DFT results

Compound	Space group	System	Theory	Cell volume per atom [Å³/atom]	experiment
1T-HfS2	P-3m1	-	r2SCAN+D3(BJ)	22	-
MgNb2Rh3	P4/mmm	-	PET-OMat-S (machine-learned potential)	16	-
BaMgAsF	P4/nmm	-	DFT-PBEsol	23	-
ZnY3N	Pm-3m	-	DFT (LDA)	20	-
Y2CSe	R-3m	-	SevenNet-l3i5 (machine-learned potential)	20	-
RuNiSn4	R-3m	-	DFT-PBEsol	20	-
Y4CNS2	P2/m	-	LAK	19	-
MgZnPb2As4	I-4	+2.4% uniaxial strain along [100]	vdW-DF3-opt1	28	-
wurtzite aluminum nitride	P63mc	-	PET-OMat-S+D3(BJ) (machine-learned potential)	10	volume 10.43 Å³/atom (diffraction)
Cu2CdGeSSe3	Cm	-	hybrid DFT (HSE06)	23	-
trigonal barium disilicide	P-3m1	-	hybrid DFT (HSE06)	25	volume 25.20 Å³/atom (diffraction)
NiSiGe	F-43m	-	DFT-PBEsol	14	-
Ag4TiSe4	I-42m	-	DFT-PBEsol	24	-
Sn3Si5GeC3	Cm	-	SevenNet-l3i5 (machine-learned potential)	18	-
AgAlSnS4	I-4	-	DFT (LDA)	22	-
Mo3Rh2Pt	P4/mmm	-	r2SCAN+SOC	15	-